Simulation summary

We ran PET-MAD-S 1.6 (machine-learned potential) on SiO2 [Ima2] (+0.75% uniaxial strain along [100]) and found that its energy relative to the unstrained cell is 0.061 meV/atom and its uniaxial stress, positive in tension is 0.165 GPa.
When WC-type NbN (+2% [0001] uniaxial strain) is calculated with WC, the density of states within about 0.2 eV of the Fermi level is 0.103 states/eV per atom, the energy relative to the unstrained cell is 9.762 meV/atom and the uniaxial stress, positive in tension is 14.62 GPa.
We ran RPBE on Fe2Co3Ni [Cm] and found that its density of states at the Fermi level is 0.917 states/eV per atom, its spin polarisation near the Fermi level is -66.99 % and its largest spin moment on one atom is 2.669 μB.
We ran DFT-PBE on Ti2HfCN2 [Imm2, #44] and found that its formation energy is -1.57 eV per atom.
We ran DFT-PBE on V3C2F [P-4m2, #115] and found that its volume is 10.4 Å³ per atom.
When ordered Ta0.5Nb0.5C [P-6m2, #187] (+1.6% (0001) biaxial strain) is calculated with DFT-r2SCAN, the density of states within about 0.2 eV of the Fermi level is 0.420 states/eV per atom, the mean Fermi velocity is 6.491 10⁵ m/s, the energy relative to the unstrained cell is 11.41 meV/atom and the mean in-plane stress, positive in tension is 8.364 GPa.
We ran PW91 on In8GeSiO16 [P-1, #2] (P = 6 GPa) and found that its theoretical smallest direct gap is 1.349 eV.
When Pb2SnSe3 [P-3m1, #164] (P = 2 GPa) is calculated with DFT-HSE06, the theoretical smallest direct gap is 0.379 eV. When Pb2SnSe3 (alloy, Fm-3m) is measured, the band gap is 0.1 eV (film, doped, 2 K, infrared Landau-level magneto-spectroscopy).
We ran DFT-r2SCAN on Ba3ZrPb2O9 [P4/mmm, #123] and found that its volume is 15.4 Å³ per atom.
We ran PET-OMAD-S (machine-learned potential) on ilmenite NaSbO3 (-1.2% (0001) biaxial strain) and found that its volume is 13.0 Å³ per atom. In the lab, unstrained NaSbO3 (R-3) shows a volume of 12.92 Å³/atom (diffraction).
We ran r2SCAN+D3(BJ) on K4SnS4 [P-43m] (+0.75% biaxial strain in the (001) plane) and found that its theoretical smallest direct gap is 2.276 eV.
We ran DFT-PBEsol on ordered Si3.5Ge1.5C2 [Imm2, #44] (-1.2% (001) biaxial strain) and found that its longest distance from C to its first shell of neighbours is 1.940 Å and its strain normal to the (001) plane is 1.038 %.